First-principles data

With PBE0-1/3, we obtain for SrCo2P2 (P3221) (in the SrIr2P2 lattice) (remark: doubtful) a calculated min. direct gap of 1.649 eV.
Calculations on Mg6TiO8 (Fm-3m) (+0.75% uniaxial strain along [001]) with MS1 yield a calculated min. direct gap of 4.269 eV.
Calculations on MgCd5Te6 (P3m1) with HSE yield a calculated min. direct gap of 1.728 eV.
With DFT-LDA, we obtain for Mg2CdO3 (P-3m1) (biaxial ε∥ = -0.8%, (10-10) plane) a calculated min. direct gap of 2.371 eV.
Calculations on ZnHgTi2O6 (R3) (uniaxial strain ∥ [0001]: +2.4%, transverse dimensions constant) with HSE yield a calculated min. direct gap of 3.942 eV.
With HISS+SOC, we obtain for ZrSnTe4 (I-4) (on the lattice of TiSnTe4) a calculated min. direct gap of 1.276 eV.
Calculations on fluorite CdF2 (Fm-3m) (-1.5% uniaxial strain along [111]) with PBEsol+D3 yield a calculated min. direct gap of 3.433 eV. Experiment gives unstrained CdF2 (Fm-3m) a smallest direct gap of 8.4 eV.
With DD-r²SCANH+SOC, we obtain for Sr3Ca3SiS8 (R-3m) a calculated min. direct gap of 2.801 eV.